Calculated properties

According to MACE-MPA-0 (machine-learned potential), Zn3MgTe4 [P6_3mc] has an E_f of -0.59 eV per atom.

According to GGA-PBE, InScO3 [R32] has an E_f of -2.56 eV per atom.

At the PBE+D3(BJ) level, In3La5 [P6_3/mcm] (remark: doubtful: it relaxed to a cell whose proportions differ from the given one's by over 8%) shows an E_f of -0.37 eV per atom.

According to PET-OMAD-S (machine-learned potential), Sn5Li2 [P4/mbm] has an E_f of -0.24 eV per atom.

At the r2SCAN+SOC level, TiTaSi2 [Pm] (remark: doubtful: it includes the strain energy of another functional's geometry) shows an E_f of -0.38 eV per atom.

At the TPSS level, rhombohedral TaBiBa2O6 (remark: doubtful: it includes the strain energy of another functional's geometry) shows an E_f of -2.57 eV per atom.

According to GGA-PBE, Ge5Sn3 [P3m1] has an E_f of 0.05 eV per atom.

At the GGA-PBEsol level, Ba3HfTi2O9 [Amm2] shows an E_f of -3.30 eV per atom.

At the PBE+D3(BJ) level, VBiSe4 [P2/m] shows an E_f of -0.38 eV per atom.

At the SCAN level, CoAl2 [P4/mmm] (remark: doubtful: it includes the strain energy of another functional's geometry) shows an E_f of -0.42 eV per atom.

According to PBE+D3(BJ), Mo3TaS4Se4 [P3m1] has an E_f of -0.86 eV per atom.

According to GGA-PBE, PtMg2 [Fm-3m] has an E_f of -0.61 eV per atom. When PtMg2 (I4/mcm) is measured, the formation enthalpy is -195.6 kJ/mol, or -0.6758 eV/atom (powder, 298 K, solution calorimetry in tin).

At the PET-OMat-S (machine-learned potential) level, Hg6SSe2Te3 [P3m1] shows an E_f of -0.15 eV per atom.

At the LDA level, Sc2Ge2O5 [P-3m1] shows an E_f of -2.41 eV per atom.

At the MS2 level, Pb3GeSn2 [Imm2] shows an E_f of 0.24 eV per atom.

At the SCAN level, YLaO3 [P3m1] shows an E_f of -3.84 eV per atom.